First-principles data

Formula & Symmetry & System & lab value & Theory & Remark & Result \\
\hline
Cu₃PS₂Se₂ & C2, no. 5 & - & - & DFT (PBEsol) & - & minimum first-shell coordination distance d_min of Se 2.277 Å; longest center-to-vertex distance in the Se coordination polyhedron 2.414 Å \\
Zn₂HgCdS₄ & Cm, no. 8 & - & - & PET-MAD-S 1.6 (machine-learned potential) & - & V/N 23 Å³/atom \\
InSbSe₃ & C2/m, no. 12 & - & - & r2SCAN+D3(BJ) & - & V/N 26 Å³/atom \\
TiZrBa₂O₆ & P4mm, no. 99 & - & - & DFT (PBE) & doubtful & orientationally averaged effective hole mass (harmonic average) 1.219 m₀ \\
sinoite (Si₂N₂O) & - & [010] axis strained uniaxially by +1% & unstrained Si2N2O (Cmc21): static permittivity 6.17 (dielectric measurement at 1 MHz) & DFT (PBE) & - & static relative permittivity 6 \\
V₂Hf₂N₃ & R3m, no. 160 & - & - & MACE-MPA-0 (machine-learned potential) & without LO-TO splitting & highest phonon wavenumber at q = 0 (without LO–TO splitting) 513 1/cm \\
VMg₇ & Fm3̄m, no. 225 & - & - & WC & not the ground state & mean density of states in a window of roughly ±0.2 eV centred on EF 0.757 states/eV per atom; spin polarisation of the electronic states near the Fermi level 10.16 %; maximum site-projected spin moment 2.642 Bohr magnetons \\
tetragonal perovskite SnSrO₃ & - & biaxial ε∥ = +3%, (100) plane & - & r2SCAN meta-GGA & - & average electron effective mass 0.29 m₀ \\
ZnPb₃Se₄ & R3̄m, no. 166 & at the lattice parameters of Pb₃ZnS₄ & - & DFT (PBE) & doubtful & mean density of states in a window of roughly ±0.2 eV centred on EF 0.024 states/eV per atom \\
ScLaBiAlO6 & R3 & - & - & r2SCAN0 & - & computed energy gap 4.7 eV \\
In3Ga2P2As3 & R3m & at 1 GPa & - & PBE0 & - & computed energy gap 1.4 eV \\
In₂AsBi & P4̄m2, no. 115 & at the lattice parameters of In₂AsSb & - & DFT-LDA & - & mean density of states in a window of roughly ±0.2 eV centred on EF 0.388 states/eV per atom; ⟨vF⟩ 10.18 10⁵ m/s \\
Zr4SSeTe6 & - & sheet & - & PBE+D3(BJ) & - & computed energy gap 0.0 eV \\
CdAl₁₃Co₂ & Amm2, no. 38 & - & - & LAK & - & mean density of states in a window of roughly ±0.4 eV centred on EF 0.465 states/eV per atom \\
ZnCuSe₂ & R3m, no. 160 & biaxial ε∥ = -2%, (0001) plane & - & r2SCAN meta-GGA & - & a-axis length 3.837 Å; unit cell dimension c 19.71 Å; ρ_calc 5.687 g/cm^3; average nearest-neighbor distance 2.379 Å; minimum first-shell coordination distance d_min of Cu 2.358 Å; longest center-to-vertex distance in the Cu coordination polyhedron 2.396 Å \\
Pt₃S₃Te₂Se & - & two-dimensional (2D) nanosheet & - & HSE06 hybrid DFT & - & computed energy gap 1.8 eV \\
Si₅C₃Ge₂ & R3m, no. 160 & biaxial ε∥ = -1%, (0001) plane & - & DFT-LDA & - & computed energy gap 0.0 eV \\
rhombohedral AlBiO₃ & R3c, no. 161 & +2% biaxial (0001) strain at constant perpendicular cell length & - & PBE0@PBE & - & computed minimum vertical band gap 5.064 eV \\
Sn₂Pb₃Se₅ & C2/m, no. 12 & - & - & PET-MAD-S 1.6 (machine-learned potential) & - & E_form -0.6 eV/atom \\
AlAuCuPd & F4̄3m, no. 216 & pressure: 5 GPa & - & DFT (PBEsol) & - & V/N 14 Å³/atom \\
ScNO4 & I41/amd & - & - & DFT-LDA & - & E_form -1.8 eV/atom \\
GeSi7 & R3 & +2.4% biaxial strain in the (0001) plane & - & Tersoff (force field) & - & strain-induced change in total energy 10.31 meV per atom; average in-plane stress (tensile positive) 3.630 GPa \\
KAlTe2 & I4/mcm & +2% biaxial strain in the (001) plane & - & GW (G₀W₀@PBE) & - & computed energy gap 2.8 eV \\
L12 GaFe₃ & - & spin polarization neglected & GaFe3 (Pm-3m): volume 12.67 Å³/atom (diffraction) & DFT (PBEsol) & - & V/N 11 Å³/atom \\